* trigonal ordered Ge$_{0.25}$Si$_{0.75}$ (space group P3m1), at 1 GPa: PBEsol a 3.857 Å, unit-cell parameter c 6.370 Å, ρ 3.174 g/cc, average nearest-neighbor distance 2.362 Å, distance from silicon to the closest atom in its first coordination shell 2.356 Å, distance from Si to its farthest first-shell neighbor 2.408 Å
* m-hafnium oxide, -3% biaxial strain in the (010) plane: PBE a 5.006 Å, lattice parameter b 5.330 Å, unit-cell parameter c 5.192 Å, ρ 10.24 g/cc, average nearest-neighbor distance 2.072 Å, distance from oxygen to the closest atom in its first coordination shell 2.039 Å [observed: HfO2 (P21/c): a = 5.116, b = 5.172, c = 5.295 Å (on the paper's own axes); unstrained HfO2 (monoclinic, P21/c): density 10.3 g/cm³ (powder)]
* orthorhombic Mo$_2$TaZr$_2$Hf (space group Imm2), +1.5% biaxial strain in the (001) plane: PBEsol a 5.306 Å, lattice parameter b 5.818 Å, unit-cell parameter c 7.474 Å, ρ 10.56 g/cc, average nearest-neighbor distance 2.807 Å, distance from zirconium to the closest atom in its first coordination shell 2.708 Å
* InGaAlP3 (space group P3m1), +2% biaxial strain in the (0001) plane: PBEsol a 4.035 Å, unit-cell parameter c 9.601 Å, ρ 3.735 g/cc, average nearest-neighbor distance 2.395 Å, distance from phosphorus to the closest atom in its first coordination shell 2.349 Å, distance from P to its farthest first-shell neighbor 2.550 Å
* trigonal ordered Sn$_{0.375}$Si$_{0.125}$Ge$_{0.5}$ (space group P3m1), -0.5% biaxial strain in the (11-20) plane: PBE a 4.253 Å, unit-cell parameter c 14.11 Å, ρ 5.032 g/cc, average nearest-neighbor distance 2.569 Å, distance from germanium to the closest atom in its first coordination shell 2.460 Å, distance from Ge to its farthest first-shell neighbor 2.667 Å
* tetragonal Sn$_2$Ni$_3$Pt$_3$ (space group P$\bar{4}$m2): PBEsol a 3.843 Å, unit-cell parameter c 7.779 Å, ρ 14.44 g/cc, average nearest-neighbor distance 2.691 Å, distance from nickel to the closest atom in its first coordination shell 2.673 Å, distance from Ni to its farthest first-shell neighbor 2.768 Å
* trigonal ordered Cd$_{0.5}$Hg$_{0.5}$S (space group P3m1): PBEsol a 4.150 Å, unit-cell parameter c 6.750 Å, ρ 6.220 g/cc, average nearest-neighbor distance 2.534 Å
* rhombohedral Ga$_2$In$_3$P$_4$As (space group R3m), -0.75% uniaxial strain along [0001]: PBE a 4.128 Å, unit-cell parameter c 50.15 Å, ρ 4.594 g/cc, average nearest-neighbor distance 2.468 Å, distance from arsenic to the closest atom in its first coordination shell 2.513 Å, distance from As to its farthest first-shell neighbor 2.659 Å